First-principles data

compound & space group & system & measured & method & remark & result \\
\hline
RuCo$_4$Si$_{10}$ & R$\bar{3}$m & - & - & PET-OMat-S (machine-learned potential) & - & formation energy -0.41 eV per atom \\
Li$_2$NbOsO$_6$ & R3 & -2.4% biaxial strain in the (0001) plane & - & SevenNet-0 (machine-learned potential) & - & energy relative to the unstrained cell 6.499 meV/atom; mean in-plane stress, positive in tension -4.133 GPa \\
Cs$_2$TiWI$_6$ & P$\bar{3}$m1 & - & - & PET-MAD-S 1.6 (machine-learned potential) & - & elastic constant C44 14.41 GPa; Poisson's ratio (Hill average) 0.254; longitudinal speed of sound in a polycrystal 2.419 km/s; transverse speed of sound in a polycrystal 1.389 km/s; elastic Debye temperature 137.6 K \\
GeSi5N8 & Pm & - & - & GGA-PBEsol & - & computed band gap 3.82 eV \\
PdCuCo4 & P4/mmm & - & - & MACE-MPA-0 (machine-learned potential) & without LO-TO splitting & highest zone-center phonon 302 cm⁻¹ \\
aluminium selenide & P$\bar{3}$m1 & +2.4% uniaxial strain along [1-100] & unstrained Al2Se3 (Cc): volume = 24.63 Å³/atom (diffraction) & PET-OMat-S+D3(BJ) (machine-learned potential) & - & volume 21.4 Å³ per atom \\
delta-TiH2 & Fm-3m & +2.4% uniaxial strain along [111], other dimensions held & - & LDA & without LO-TO splitting & highest zone-center phonon 1331 cm⁻¹ \\
Mg$_2$ZnO$_3$ & P$\bar{3}$m1 & +2% biaxial strain in the (0001) plane & - & GGA-PBEsol & - & electron effective mass 0.29 electron masses \\
MgSn2O3 & - & sheet, +4% uniaxial strain along a shortest lattice vector & - & HSE06@PBE & - & computed smallest direct gap 3.297 eV \\
TiSe2 & - & sheet, on the lattice of GeSe2 & - & GGA-PBEsol & - & density of states within about 0.2 eV of the Fermi level 0.241 states/eV per atom \\
Fe2CoPd & Pmmm & - & - & GGA-PBEsol & - & density of states within about 0.4 eV of the Fermi level 0.801 states/eV per atom; spin polarisation near the Fermi level -57.72 %; largest spin moment on one atom 2.783 μB \\
low cristobalite (silicon dioxide) & - & +2.4% biaxial strain in the (001) plane & - & GGA-PBEsol & - & energy relative to the unstrained cell 1.842 meV/atom; mean in-plane stress, positive in tension 1.147 GPa \\
LiBiTiSnO6 & R3 & +0.75% uniaxial strain along [11-20] & - & GGA-PBEsol & doubtful & hole mass (harmonic mean over directions) 2.260 m_e \\
Cs2NaCoF6 & Fm-3m & -1% uniaxial strain along [111] & - & GGA-PBE & - & computed band gap 0.00 eV \\
bismuth scandate & R3m & - & - & GGA-PBE & - & electron effective mass 0.52 electron masses \\
Li2H2AsCl & Pmm2 & - & - & PET-OMat-S (machine-learned potential) & without LO-TO splitting & highest zone-center phonon 2139 cm⁻¹ \\
Bi2Pd & I4/mmm & +1.2% biaxial strain in the (001) plane & - & PBE+D3(BJ) & - & strain normal to the (001) plane -1.373 % \\
tantalum phosphide & P$\bar{6}$m2 & - & - & GGA-PBEsol & - & volume 15.5 Å³ per atom \\
WSeTe & - & two-dimensional (2D) nanosheet, -2.4% biaxial strain in its plane & - & r²SCAN & - & electron affinity 3.41 eV \\
NbSSe & - & two-dimensional (2D) nanosheet, -0.5% biaxial strain in its plane & - & r²SCAN & doubtful & work function 5.75 eV \\
LaInPb & I41md & - & - & r²SCAN & - & computed band gap 0.00 eV \\
V$_2$W$_3$C$_2$N$_3$ & Pm & +3% biaxial strain in the (001) plane, other dimensions held & - & r²SCAN & - & density of states within about 0.2 eV of the Fermi level 0.211 states/eV per atom \\
K2NiF4 & I4/mmm & +1.12% shear strain between [100] and [001] & - & GGA-PBEsol & - & magnetic moment 0.00 μB per atom \\
PbGeSi$_2$O$_8$ & C2 & - & - & GGA-PBEsol & - & volume 15.2 Å³ per atom \\
W3MoO12 & I4mm & -3% biaxial strain in the (001) plane & - & GGA-PBEsol & - & lattice constant a 7.299 Å; lattice constant c 8.171 Å; density 6.405 g/cm³; mean distance to the nearest neighbour 1.799 Å; shortest distance from O to its first shell of neighbours 1.715 Å; longest distance from O to its first shell of neighbours 1.870 Å \\
B2 TaRu & Pm-3m & - & - & GGA-PBEsol & - & formation energy -0.25 eV per atom \\
Cs$_2$SnGeBr$_6$ & P4/m & +1.6% biaxial strain in the (100) plane & - & LDA & doubtful: the gap is so narrow that the bands may be inverted & electron effective mass 0.09 electron masses \\
PdNiSi2 & Pmn21 & +1.8% shear strain between [001] and [100] & - & GGA-PBE & - & mean distance to the nearest neighbour 2.352 Å; shortest distance from Ni to its first shell of neighbours 2.349 Å; longest distance from Ni to its first shell of neighbours 2.850 Å \\
Mn3ZnSSe3 & Pm & - & - & PET-OMat-S (machine-learned potential) & - & volume 24.5 Å³ per atom \\
Ni$_3$PdSi$_4$ & Pm & - & - & rSCAN & - & density of states within about 0.2 eV of the Fermi level 0.283 states/eV per atom \\
RbScNb$_2$O$_6$ & I$\bar{4}$2m & - & - & MACE-MPA-0 (machine-learned potential) & without LO-TO splitting & highest zone-center phonon 634 cm⁻¹ \\
HfSeTe & - & two-dimensional (2D) nanosheet, +3% biaxial strain in its plane & - & GGA-PBEsol & doubtful: the gap is so narrow that the bands may be crossed or inverted & computed band gap 0.07 eV \\